Calculated properties

| Compound | Space group | Method | Result | observed |
|---|---|---|---|---|
| ScTi2Co2 | I4/mmm | r²SCAN | field gradient Vzz (Sc) 2.04 ×10²¹ V/m²; field gradient's asymmetry (Sc) 0.00; quadrupole coupling size (Sc) 10.8 MHz; highest NQR line (Sc) 2.32 MHz; field gradient Vzz (Ti) 3.43 ×10²¹ V/m²; field gradient's asymmetry (Ti) 0.00 | - |
| Fe7Ge4 | Cmcm | r²SCAN | states at the Fermi level 0.54 per eV per atom | - |
| CaMn5Br12 | C2/m | r2SCAN+U+rVV10 | electron effective mass 1.70 m_e | - |
| Ti5MoIn2 | I4/mmm | r²SCAN | volume 18 Å³/atom | - |
| Zr4AlN2 | Cmcm | r²SCAN | electrons per atom (filled shells, Zr 4d) 2.8; band centre from the Fermi level (filled shells, Zr 4d) -2.58 eV; electrons per atom (filled shells, Al 3p) 2.4; band centre from the Fermi level (filled shells, Al 3p) -2.29 eV; electrons per atom (filled shells, N 2p) 4.1; band centre from the Fermi level (filled shells, N 2p) -4.87 eV | - |
| SrCo2GeN | Cmcm | r²SCAN | states at the Fermi level 0.37 per eV per atom | - |
| SrZrIr2Al | I-4m2 | r²SCAN | volume 21 Å³/atom | - |
| Au2SCl2 | P-1 | r2SCAN+rVV10 | electrons per atom (filled shells, Au 5d) 9.4; band centre from the valence band top (filled shells, Au 5d) -4.06 eV; electrons per atom (filled shells, S 3p) 4.4; band centre from the valence band top (filled shells, S 3p) -4.67 eV; electrons per atom (filled shells, Cl 3p) 5.4; band centre from the valence band top (filled shells, Cl 3p) -3.38 eV | - |
| NaPtVO5 | C2/c | r²SCAN | magnetisation 0.016 T; spin polarisation at Fermi level -43 % | - |
| Pd2NiSi | Cmcm | r²SCAN | states at the Fermi level 0.41 per eV per atom | - |
| SrW6S8 | R-3 | r²SCAN | field gradient Vzz (Sr) -7.84 ×10²¹ V/m²; field gradient's asymmetry (Sr) 0.00; quadrupole coupling size (Sr) 57.8 MHz; highest NQR line (Sr) 9.64 MHz; field gradient Vzz (W) -7.59 ×10²¹ V/m²; field gradient's asymmetry (W) 0.78 | - |
| CaScMg6 | P-6m2 | r²SCAN | volume 25 Å³/atom | - |
| SrCa2Po3 | Immm | r2SCAN+rVV10 shifted to the HSE06 gap | refractive index at 589 nm (along a) 2.95; refractive index at 589 nm (along b) 2.96; refractive index at 589 nm (along c) 2.96 | - |
| Pt2Ga | Pnma | r²SCAN | unscreened plasma energy of free electrons 4.09 eV; least unscreened plasma energy over polarisations 3.11 eV; lowest plasmon 21.07 eV; plasmonic quality −ε1/ε2 at 633 nm 0.23; sunlight absorbed by an opaque piece 40 %; daylight through a 10 nm film 23 % | - |
| La2Ru12P7 | P-6 | r²SCAN | bulk modulus 226 GPa | - |
| K2(PF6)F2 | C2/m | r²SCAN | computed band gap 2.4 eV | - |
| MgZrIn | P6_3/mmc | r²SCAN | bulk modulus 82 GPa | - |
| Hf5Rh6Au | Immm | r²SCAN | electrons per atom (filled shells, Hf 5d) 2.8; band centre from the Fermi level (filled shells, Hf 5d) -3.39 eV; electrons per atom (filled shells, Rh 4d) 8.3; band centre from the Fermi level (filled shells, Rh 4d) -3.27 eV; electrons per atom (filled shells, Au 5d) 9.6; band centre from the Fermi level (filled shells, Au 5d) -5.29 eV | - |
| Cs2HfI4Br2 | C2/m | r2SCAN+rVV10 | band centre from the valence band top (filled shells, Br 4p) -1.97 eV | - |
| C18H12N2O4Zn | P-1 | r2SCAN+rVV10 | hole density of states mass 11 m_e; effective density of valence states at 300 K 8.6e+20 per cm³; distance to the next valence band 0.00 eV | - |
| Ra(PF6)2 | P1 | r2SCAN+rVV10 shifted to the HSE06 gap | refractive index at long wavelengths 1.41; electronic permittivity 1.98; refractive index at 589 nm 1.41; birefringence at long wavelengths 0.004; birefringence at 589 nm 0.004; Abbe number 140 | - |
| Eu3P6O6N8 | P-3 | r²SCAN | electron mass (in the ab plane) 1.0 m_e; electron mass (along c) 0.77 m_e | - |
| Dy2MgGe2 | P4/mbm | r²SCAN | interband ε2 (0.5 eV) 16; interband ε2 (0.75 eV) 20; interband ε2 (1 eV) 17; interband ε2 (1.25 eV) 14; interband ε2 (1.5 eV) 15; interband ε2 (2 eV) 18 | - |
| Na6Ca3Mn(CO3)6F2 | P1 | r2SCAN+U | site moments (Mn) 4.20 μB | - |
| EuCdPb | P63mc | r²SCAN | site moments (Eu) 6.91 μB; site moments (Pb) -0.04 μB | - |
| BaCoCr2O8 | C2/m | r2SCAN+U | magnetisation 0.19 T | - |
| NbVO4 | P2_1/c | r2SCAN+U | electrons per atom (filled shells, Nb 4d) 2.4; band centre from the valence band top (filled shells, Nb 4d) -5.60 eV; electrons per atom (filled shells, V 3d) 3.1; band centre from the valence band top (filled shells, V 3d) -2.22 eV; electrons per atom (filled shells, O 2p) 4.9; band centre from the valence band top (filled shells, O 2p) -4.18 eV | - |
| zirconium nitride bromide | R-3m | HSE06 | computed least direct gap 3.06 eV; computed band gap with spin-orbit coupling 2.34 eV | - |
| Li5NIBr | Imm2 | r²SCAN | electron mass (along b) 0.35 m_e; electron mass (along a) 0.37 m_e; electron mass (along c) 0.39 m_e | - |
| PrOsH5 | Cmcm | r²SCAN | electron mass (along c) 0.31 m_e; electron mass (along b) 1.8 m_e; electron mass (along a) 4.4 m_e | - |
| GaAl2CrS6 | C2/c | r²SCAN | effective density of valence states at 300 K 5.6e+19 per cm³; distance to the next valence band of its spin 0.20 eV; distance to the valence top of the other spin 0.01 eV | - |
| Sr3Ir2O7 | P2/c | HSE06 | sizes of the largest moments within atomic spheres (Ir) 0.45 μB; sizes of the largest moments within atomic spheres (O) 0.10 μB | Sr3Ir2O7 (Ccce): ordered moment 0.36 μB (for Ir) |